DFT results

compound; symmetry; system; functional; result; lab value
Pb6SSe5; C2/m; (100) biaxial strain, ε = +0.5%; GFN1-xTB (tight binding); "strain energy E_s 0.247 meV atom⁻¹; average in-plane stress (tensile positive) 0.337 GPa"; -
tilasite (AsCaFMgO4); -; external pressure of 8 GPa; hybrid DFT (HSE06); cell volume per atom 11 Å³ per atom; AsCaFMgO4 (C2/c) at ambient pressure: volume 12.11 Å³/atom (diffraction)
Al2Cu2Pd2TaTi; P-4m2; -; PET-MAD-S 1.6 (machine-learned potential); lowest zone-centre optic mode frequency (negative when imaginary) 26.42 cm^-1; -
AlMgSrZn; F-43m; external pressure of 1.5 GPa; DFT (LDA); cell volume per atom 21 Å³ per atom; -
BrCl2Rb; R-3m; -; WC; theoretical E_g 2.3 eV; -
In2Ga3AsBi4; R3m; -; r2SCAN+SOC; cell volume per atom 33 Å³ per atom; -
gurimite (barium orthovanadate); -; uniaxial [1-100] strain of -1.5%; r2SCAN+D3(BJ)-ATM+SOC; "strain energy E_s 0.959 meV atom⁻¹; σ_uniaxial (tensile > 0) -1.306 GPa"; -
ordered Ca2NCl0.5I0.5; R-3m; -; mBEEF; cell volume per atom 22 Å³ per atom; -
zincblende Si0.5Ge0.5; -; applied [001]–[110] shear of +2.4%; TASK; theoretical minimum direct band gap 2.421 eV; -
AsScY; P4/nmm; -; DFT (r2SCAN); bulk resistivity at room temperature 46 μΩ-cm; -
O8Sn3Ti; C222; -; r2SCAN+D3(BJ)-ATM; cell volume per atom 13 Å³ per atom; -
Nb11Os; Immm; -; DFT-PBEsol; "mean density of states in a window of roughly ±0.4 eV centred on E_F 1.082 states/eV per atom; Voigt–Reuss–Hill shear modulus 45.45 GPa; modulus of elasticity (Hill average) 126.7 GPa; VRH Poisson's ratio 0.394; polycrystalline longitudinal elastic wave velocity v_l 5.148 km/s; v_t (polycrystal) 2.152 km/s"; -